Calculated properties

Q: What does r²SCAN give for ZnMgTe2 (Pm)?
A: The volume is 31.1 Å3/atom.

Task: estimate the LDA result for WTe2 (P-6m2) (-0.5% biaxial strain parallel to (0001)).
Answer: computed minimum direct band gap 1.038 eV

Q: What does r²SCAN+rVV10 give for Ir3Co (Pm-3m) (+1.2% biaxial strain parallel to (001))?
A: The computed electronic band gap is 0.00 eV.

Q: What does rVV10 give for C5H4N2O3S2 (P-1) (4 GPa) (remark: doubtful: the cell isn't fully relaxed)?
A: The hole eff. mass (directional harmonic avg.) is 1.510 m₀.

Task: estimate the rVV10 result for C3H6N8 (P-1) (+1% biaxial strain in the (001) plane) (remark: doubtful).
Answer: electron band mass 4.39 m₀

Task: estimate the r²SCAN result for Rh3Ti5 (Im-3m).
Answer: Poisson's ratio from the Hill-averaged bulk and shear moduli 0.383, longitudinal wave velocity of the polycrystalline aggregate 5.639 km/s, transverse wave speed c_T in a polycrystalline solid 2.459 km/s and θ_D from elastic constants 335.7 K

Q: What does LAK give for AlIn2P2As (P3m1)?
A: The computed minimum direct band gap is 1.537 eV.

Q: What does HSE06 give for hexagonal ZnTe (P63mc)?
A: The computed minimum direct band gap is 2.287 eV.
Experimentally, ZnTe (P63mc) has a band gap of 2.3 eV (nanostructure, micro-photoluminescence of single nanowires at room temperature).

Q: What does HSE06 give for WSe2 (P-6m2)?
A: The computed electronic band gap is 1.62 eV.
In experiments on WSe2 (2H), the band gap is 1.2 eV (indirect, bulk).

Task: estimate the PBEsol result for HfCs2O3 (P21/c).
Answer: formation energy from the elements -2.43 eV per atom

Q: What does PBEsol give for Bi2ScKO6 (R3)?
A: The compression modulus is 107 GPa.

Task: estimate the LDA result for Al3Ga5Te3Se5 (P3m1).
Answer: electron band mass 0.39 m₀

Q: What does LDA give for Ni2LiAs2 (I4/mmm)?
A: The near-Fermi-level density of states (DOS, window half-width ≈ 0.2 eV) is 0.552 states/eV per atom.

Q: What does r²SCAN give for LiAgBa2Te2F2 (P-4m2)?
A: The hole eff. mass (directional harmonic avg.) is 0.572 m₀.

Task: estimate the HSE06 result for VTi2Si3C6 (P3m1) (at 4 GPa).
Answer: computed electronic band gap 0.00 eV

Task: estimate the N12 result for LaCsSTe (R3m) (-1.2% biaxial strain parallel to (0001)).
Answer: volume 36.2 Å3/atom